According to r2SCAN+D3(BJ), Al2Se3 (dialuminum triselenide) in Cmc2_1 has a density of 4.236 g/cm³, an average nearest-neighbour interatomic distance of 2.396 Å, a unit cell dimension a of 3.769 Å, a b of 19.61 Å, a c lattice constant of 6.171 Å and an average distance from Se to its 3 nearest neighbors of 2.487 Å. When Al2Se3 (defect wurtzite, P63mc) is measured, the density is 3.91 g/cm³.

According to DFT-r2SCAN, As3 Hf2 P3 Y4 in Cm has a density of 6.547 g/cm³, an average nearest-neighbour interatomic distance of 2.755 Å, a unit cell dimension a of 20.60 Å, a b of 3.939 Å, a c lattice constant of 6.827 Å and a conventional-cell β of 109.3 deg.

According to DFT-r2SCAN, Ag1 Al2 Ni3 Ti6 in I4mm has a density of 5.827 g/cm³, an average nearest-neighbour interatomic distance of 2.637 Å, a unit cell dimension a of 4.017 Å, a c lattice constant of 22.08 Å, an average distance from Ni to its 13 nearest neighbors of 2.766 Å and an average distance from Ag to its 13 nearest neighbors of 2.840 Å.

At the DFT-r2SCAN level, Nb3 Ni8 Rh4 W1 in I4/mmm shows a density of 10.88 g/cm³, an average nearest-neighbour interatomic distance of 2.590 Å, a unit cell dimension a of 7.378 Å, a c lattice constant of 7.539 Å, an average distance from W to its 12 nearest neighbors of 2.607 Å and an average distance from Nb to its 12 nearest neighbors of 2.634 Å.

At the DFT-r2SCAN level, Cd2 Ge2 P1 Sb3 in C2 shows a density of 5.476 g/cm³, an average nearest-neighbour interatomic distance of 2.528 Å, a unit cell dimension a of 13.32 Å, a b of 6.288 Å, a c lattice constant of 6.193 Å and a conventional-cell β of 116.4 deg.

At the DFT-r2SCAN level, C1 Cl1 La1 N2 in P2_1/m shows a density of 4.444 g/cm³, an average nearest-neighbour interatomic distance of 1.854 Å, a unit cell dimension a of 5.340 Å, a b of 4.027 Å, a c lattice constant of 7.578 Å and a conventional-cell β of 100.5 deg. In experiments on it, a = 5.33, b = 4.03, c = 7.545 Å (single crystal, 293 K, single-crystal X-ray diffraction, on the paper's own axes).

At the DFT-r2SCAN level, Sb3AsAg4Se8 in R-3m shows a density of 6.709 g/cm³, an average nearest-neighbour interatomic distance of 2.826 Å, a unit cell dimension a of 8.102 Å, a c lattice constant of 19.64 Å, an average distance from Sb to its 6 nearest neighbors of 2.880 Å and an average distance from As to its 6 nearest neighbors of 2.788 Å.

According to DFT-r2SCAN, Ag3 Ge1 Te4 in Pmn2_1 has a density of 6.073 g/cm³, an average nearest-neighbour interatomic distance of 2.667 Å, a unit cell dimension a of 8.677 Å, a b of 7.710 Å, a c lattice constant of 7.411 Å and an average distance from Ge to its 4 nearest neighbors of 2.618 Å.

At the DFT-r2SCAN level, TaV3Pd4 in I4mm shows a density of 10.65 g/cm³, an average nearest-neighbour interatomic distance of 2.601 Å, a unit cell dimension a of 4.433 Å, a c lattice constant of 12.05 Å, an average distance from Ta to its 14 nearest neighbors of 2.856 Å and an average distance from V to its 14 nearest neighbors of 2.841 Å.

According to DFT-r2SCAN, CoSnPb in P4/mbm has a density of 10.97 g/cm³, an average nearest-neighbour interatomic distance of 2.719 Å, a unit cell dimension a of 6.451 Å, a c lattice constant of 5.598 Å and an average distance from Pb to its 4 nearest neighbors of 2.818 Å.

According to DFT-PBEsol, Co1 Fe1 Ni1 Ru1 in Fmmm has a density of 10.16 g/cm³, an average nearest-neighbour interatomic distance of 2.483 Å, a unit cell dimension a of 4.987 Å, a b of 7.189 Å, a c lattice constant of 10.01 Å and an average distance from Ru to its 12 nearest neighbors of 2.516 Å.

According to DFT-r2SCAN, N2 S1 Ti2 in Cmc2_1 has a density of 2.868 g/cm³, an average nearest-neighbour interatomic distance of 1.975 Å, a unit cell dimension a of 11.40 Å, a b of 5.934 Å, a c lattice constant of 5.332 Å and an average distance from S to its 2 nearest neighbors of 2.288 Å.

According to DFT-HSE06, Br1 F2 I1 Rb2 in Cmcm has a density of 3.900 g/cm³, an average nearest-neighbour interatomic distance of 2.608 Å, a unit cell dimension a of 5.835 Å, a b of 20.72 Å, a c lattice constant of 5.857 Å and an average distance from I to its 2 nearest neighbors of 2.473 Å.

At the DFT-r2SCAN level, Mg1 O4 Si1 Zn1 in Imma shows a density of 4.398 g/cm³, an average nearest-neighbour interatomic distance of 1.849 Å, a unit cell dimension a of 5.625 Å, a b of 5.755 Å, a c lattice constant of 8.480 Å and an average distance from Si to its 6 nearest neighbors of 1.829 Å.

According to DFT-HSE06, Ag2AlInSe4 in C2 has a density of 5.282 g/cm³, an average nearest-neighbour interatomic distance of 2.494 Å, an average distance from In to its 4 nearest neighbors of 2.600 Å and an average distance from Al to its 4 nearest neighbors of 2.400 Å.

According to DFT-r2SCAN, Ba1 La4 N4 Se4 Sr3 in P1 has a density of 4.944 g/cm³, an average nearest-neighbour interatomic distance of 2.604 Å, a unit cell dimension a of 6.303 Å, a b of 6.522 Å, a c lattice constant of 10.85 Å and a ⟨d_NN⟩ for Ba of 2.838 Å.